First-principles data

With PBE+D3(BJ), we obtain for a free-standing 2D crystal of monoclinic ClGa2ITe2 [P2/m, No. 10] (4 monolayers) an electron affinity of 4.13 eV.

Calculations on F substituting for O in IrO2 [P42/mnm] (1 in 16) with PBEsol yield an electronic density of states near the Fermi level (within about 0.4 eV) of 0.457 states/eV per atom.

With PBE, we obtain for rhombohedral Cu3SSe3Ta [R3m, No. 160] a static relative permittivity of 6.9.

Calculations on a neutral S vacancy (next to 3 Al and 1 In) in CuInAl4S8 [R3m] (28-atom cell) with HSEsol yield a calculated largest gap near E_F of 0.675 eV and a calculated ε(lowest unoccupied) − ε(highest occupied) of 0.675 eV.

With Stillinger-Weber (force field), we obtain for monoclinic Cd5Se3Te3Zn [Cm, No. 8] a bulk modulus B of 51 GPa.

With PBEsol, we obtain for a neutral N vacancy (3-fold site) in SrSiN2 [P21/c] (32-atom cell, from the pure elements) a defect formation enthalpy ΔH_f of 4.42 eV.

Calculations on the (001) facet of B27 SiTi (film 7.4 angstroms in thickness) with LDA yield a work function φ of 4.01 eV.

With PBEsol, we obtain for triclinic CrN4Ti2Zr [P1, No. 1] an electronic density of states near the Fermi level (within about 0.4 eV) of 0.327 states/eV per atom, a spin polarisation near the Fermi level of -23.39 % and a largest local magnetic moment (spin contribution) of 1.014 μB.

Calculations on a free-standing 2D crystal of 2H-MoTe2 [P6_3/mmc, No. 194] (3 monolayers) with vdW-DF-cx yield an E_vac − E_VBM of 4.92 eV. Measurements on MoTe2 (P63/mmc) find an ionisation energy of 4.9 eV ((0001) face, photoemission).

With PBE, we obtain for the (100) surface of VCrPt4 [C2/m] (16.8 Å film) (remark: not the ground state) an avg. NN distance r_NN of 2.675 Å, a distance between the top and bottom atomic planes of the slab of 15.33 Å and a shortest interatomic contact of 2.634 Å.

Calculations on a (0001) thin film of Y (roughly 11 angstroms thick) with PBEsol yield an a of 3.593 Å, an avg. NN distance r_NN of 3.432 Å and a distance between the outermost atomic planes of 8.306 Å.

With PBEsol, we obtain for fcc Co an electronic density of states near the Fermi level (within about 0.4 eV) of 1.148 states/eV per atom, a spin polarisation near the Fermi level of -60.63 %, a largest local magnetic moment (spin contribution) of 1.622 μB, an intraband plasma frequency ω_p (isotropic average) of 7.522 eV and an orientationally averaged ρλ figure of merit of 4.453 10⁻¹⁶ Ω m². Experiment gives Co (P63/mmc) a plasma energy of 3.97 eV (Drude fit by eye to infrared optical constants) and a product of resistivity and mean free path of 12.2 10⁻¹⁶ Ω m² (film, by Fuchs' model, Fuchs-Sondheimer fit of resistivity against thickness). Experiment gives Co (cubic close-packed (fcc), nanocrystalline, Fm-3m) an ordered moment of 1.8 μB (film, 21.6 nm, for Co, 300 K, SQUID magnetometry).

With PBE+D3(BJ), we obtain for the (001) facet of NaCl-type AlAs (film 15.8 angstroms in thickness) a work function φ of 4.67 eV.

With PBEsol, we obtain for the (11-20) facet of rhombohedral CHfNZr [R3m, No. 160] (film 6.5 angstroms in thickness) a calculated bandgap of 0.00 eV.

With PBE, we obtain for the (010) facet of monoclinic AgAl2Cu [Cm, No. 8] (film 4.4 angstroms in thickness) an E_surf of 0.94 J/m^2.

Calculations on a neutral native lead interstitial in rhombohedral BaPbSSe [R3m, No. 160] (28-atom supercell, referenced to the pure elements) with PW91 (remark: doubtful: it includes the strain energy of another functional's geometry) yield a defect formation enthalpy ΔH_f of 2.35 eV.